DFT results

| Crystal | Space group | System | experimental value | Functional | Remark | Result |
|---|---|---|---|---|---|---|
| anatase TiO₂ | #141 | uniaxial strain ∥ [100]: -0.5% | unstrained TiO2 (anatase, I41/amd): smallest direct gap 3.98 eV (experiment quoted from earlier work) | DFT-HSE06 | - | calculated smallest direct gap 4.064 eV; median energy of the optical transitions 8.065 eV; energy relative to the unstrained cell 0.244 meV/atom; uniaxial stress, positive in tension -1.271 GPa |
| layered perovskite Ti₂Ca₃O₇ | - | - | band gap 3.94 eV (single crystal, 300 K, optical absorption) | DFT-HSE06 | - | calculated smallest direct gap 4.055 eV |
| Ba2CuAgSb2 | P-6m2 | +1% uniaxial strain along [11-20] | - | DFT-HSE06 | - | calculated smallest direct gap 0.961 eV; energy relative to the unstrained cell 0.863 meV/atom; uniaxial stress, positive in tension 0.866 GPa |
| tetragonal SrZrO3 | I4/mcm | at 6 GPa | - | DFT-HSE06 | - | calculated smallest direct gap 5.459 eV |
| Sb₂O₃ | #114 | - | Sb2O3 (Pccn): band gap 3.32 eV (powder, UV-Vis diffuse reflectance) | DFT-HSE06 | - | calculated smallest direct gap 3.337 eV; hole mass (harmonic mean over directions) 2.003 m_e |
| AlGaFe | #107 | P = 2 GPa | - | r2SCAN+rVV10 | - | calculated smallest direct gap 0.655 eV |
| Rn | #194 | - | - | vdW-DF3-opt2 | - | calculated smallest direct gap 4.668 eV |
| CF₅NS₂ | #2 | (100) in-plane biaxial strain of -1% | - | r2SCAN0 | - | calculated smallest direct gap 5.774 eV |
| In₂Si₂O₇ | #11 | uniaxial strain ∥ [100]: +0.75% | - | DFT-PBEsol | - | calculated smallest direct gap 2.476 eV |
| Ti₂SnSSe₅ | #156 | - | - | r2SCAN+rVV10 | doubtful: the gap is so narrow that the bands may be crossed or inverted | calculated smallest direct gap 0.203 eV |
| Cs₃GeSb₃ | #8 | using the Cs₃PbSb₃ cell parameters | - | DFT-HSE06 | - | calculated smallest direct gap 0.219 eV |
| SnBa₃O₄ | #38 | - | - | DFT (LDA) | - | calculated smallest direct gap 2.340 eV |